Computed values

Calculations on the (001) surface plane of O$_3$PbS in #62 (13.5 Å film) with DFT (PBEsol) yield a surface energy of 0.25 J/m2. Calculations on HfO$_4$Zr in #88 with DFT (PBE) yield a static dielectric constant of 114.5. Experimentally, Hf0.5Zr0.5O2 (ferroelectric orthorhombic, Pca21) has a static permittivity of 40 (film, 10 nm, C-V measurement). With DFT (PBEsol), we obtain for a thin (110)-oriented layer of AgLi (about 13 Å thick, with Ti for the outermost Li) a spin polarisation near the Fermi level of 19.30 % and a largest spin moment on one atom of 0.462 μB. Calculations on L10 FePt with DFT (PBE) yield a calculated band gap of 0.00 eV. With MACE-MPA-0 (machine-learned potential), we obtain for the (100) surface of ZrSnTe in P4/nmm (10.3 Å film) a surface energy of 0.78 J/m2. Calculations on copper substituting for nickel (site 2 of 5) in Co$_2$Fe$_2$MnNi$_7$ in #47 (14.3% Cu) with DFT (PBE) yield a lattice constant a of 3.549 Å, a lattice constant b of 3.620 Å, a lattice constant c of 10.53 Å, a mean distance from the doped site to its 12 nearest neighbours of 2.545 Å and a change in volume per atom of 0.832 %. Calculations on the (100) surface plane of As$_2$In$_3$P in #44 (6.4 Å film) with DFT (PBEsol) yield an electron affinity of 4.61 eV. With DFT (PBEsol), we obtain for the (100) surface plane of Ag$_2$Cu$_3$Ni in #12 (4.0 Å film) (remark: doubtful) a work function of 4.55 eV.